Simulation summary

Calculations on Ta2O5 (space group C2/m) ([100] axis strained by +2.4%, remaining dimensions unchanged) with HSE06 hybrid DFT yield a calculated lowest direct band-gap energy E_dir of 4.654 eV. Experiment gives unstrained Ta2O5 (Amm2) a band gap of 4.0 eV (powder, diffuse reflectance).
With DFT (PBEsol), we obtain for anticotunnite Li2O (uniaxial strain ∥ [001]: +0.75%) a calculated lowest direct band-gap energy E_dir of 5.596 eV.
With revPBE0, we obtain for GaAl4P4As (space group R3m) a calculated lowest direct band-gap energy E_dir of 3.545 eV and a median photon energy of the optical transitions of 6.427 eV.
Calculations on SnSi4O9 (space group C2) (at 3 GPa) with evGW0@r2SCAN yield a calculated lowest direct band-gap energy E_dir of 5.586 eV.
Calculations on Bi2AsS2 (space group C2/m) with r2SCAN meta-GGA yield a calculated lowest direct band-gap energy E_dir of 0.590 eV.
Calculations on Hf2PbSrO6 (space group Imm2) (biaxial ε_∥ = +1.5%, (100) plane) with r2SCAN+rVV10 yield a calculated lowest direct band-gap energy E_dir of 4.195 eV.
With DFT (PBEsol), we obtain for Ga2Al4P3Sb3 (space group Pmm2) a calculated lowest direct band-gap energy E_dir of 0.387 eV.
Calculations on HfZr2TiO8 (space group C222) (-3% biaxial strain in the (010) plane) with MS2 yield a calculated lowest direct band-gap energy E_dir of 3.786 eV.